DFT results

Sn4S5Se3 (P3m1) / DFT-HSE06 / calculated lowest direct bandgap 1.653 eV [expt.: SnS1.25Se0.75 (alloy, P-3m1): optical gap 1.71 eV (300 K, piezoreflectance)]
carbon dioxide (C2/c) / PET-OMat-S (machine-learned potential) / average volume per atom 8.0 Å^3/atom [expt.: CO2 (Pa-3): volume 14.82 Å³/atom (150 K, diffraction)]
Ta$_2$AsP (Imm2) / PET-OMat-S (machine-learned potential) / average volume per atom 16.7 Å^3/atom
SnSiO$_4$ (Cmmm) / LDA+U / frequency of the lowest Γ-point optical mode (negative values denote imaginary frequencies) 135.8 1/cm
copper scandium tungsten oxide CuScW$_2$O$_8$ (P2) / DFT-PBEsol / average Sc-site bond length (6 nearest neighbors) 2.101 angstrom
scandium orthoaluminate (Pm$\bar{3}$m) / DFT (LDA) (remark: doubtful: it includes the strain energy of another functional's geometry) / enthalpy of formation -3.30 eV per atom
cadmium mercury iodide CdHgI$_4$ (P$\bar{4}$m2) / HSE06@PBE / calculated lowest direct bandgap 2.366 eV
Ga3AlAs4 (P3m1) / DFT-PBEsol (remark: doubtful) / mean clamped-ion dielectric constant 13.05 / polarization-averaged long-wavelength refractive index 3.613
GeSi5C6 (P31m) / PET-OMAD-S+D3(BJ) (machine-learned potential) / average volume per atom 10.4 Å^3/atom
Pb$_2$Cd$_4$Se$_3$Te$_3$ (P3m1) / DFT-PBEsol / reciprocal of the direction-averaged inverse hole effective mass 0.322 m₀
post-perovskite calcium iridate, biaxial ε$_∥$ = -1%, (001) plane / DFT-PBE (remark: doubtful) / density of electronic states g(E) within roughly 0.2 eV on either side of the Fermi level 0.486 states/eV per atom
tin(IV) oxide (P4$_2$/nmc) / DFT-PBEsol / calculated lowest direct bandgap 1.035 eV [expt.: SnO2 (P42/mnm): band gap 3.6 eV (n-type)]
cubic lanthanum aluminium oxide (Pm$\bar{3}$m) / PW91 / electron band mass 0.57 m₀
ScGe$_2$SbTe$_5$ (P3m1), +1% biaxial strain in (0001), no Poisson relaxation / PBEsol0 / calculated energy band gap 1.27 eV
sodium bismuth disulfide (I4$_1$/amd), uniaxially strained by +1.2% along [100] / GLLB-SC / calculated energy band gap 1.50 eV [expt.: NaBiS2 (alloy, Fm-3m): band gap 1.4 eV (nanostructure, optical absorption)]
W3MoSe4Te4 (Pm) / rVV10 / average volume per atom 25.1 Å^3/atom
Cs$_2$SiP$_2$ (Ibam), ε = -1.5% along [010], all other strain components zero / HSE06@PBE / calculated lowest direct bandgap 2.316 eV
zinc cadmium selenide ZnCd$_3$Se$_4$ (P$\bar{4}$3m) / DFT-r2SCAN / reciprocal of the direction-averaged inverse hole effective mass 0.252 m₀ / shear modulus (VRH average) 17.92 GPa / E$_{Hill}$ 48.47 GPa / elastic stiffness constant C$_{11}$ 68.66 GPa / elastic stiffness constant C$_{12}$ 47.61 GPa
Sb$_2$RuFeO$_6$ (Pmm2) / LDA+U (remark: doubtful) / net spin moment 0.32 μB/atom
Ge$_3$SnO$_8$ (C2/m) / DFT-PBEsol (remark: doubtful) / total (electronic + ionic) dielectric constant 14.5
CoNiCu intermetallic (I4mm), biaxial ε$_∥$ = +2%, (100) plane / PET-OMat-S (machine-learned potential) / ΔE vs. the undeformed cell 8.884 meV atom⁻¹ / average in-plane stress (tensile positive) 6.255 GPa
titanium palladium nickel silicide Ti$_2$PdNiSi$_4$ (Pm) / DFT-PBEsol (remark: without LO-TO splitting) / top zone-centre optical mode 463 1/cm
Zn$_7$S$_2$Se$_5$ (R3m) / r²SCAN+D4 (remark: doubtful: it includes the strain energy of another functional's geometry) / enthalpy of formation -0.87 eV per atom
Ba$_2$Sn$_2$O$_5$S (Pmmm) / MACE-MPA-0 (machine-learned potential) (remark: without LO-TO splitting) / top zone-centre optical mode 555 1/cm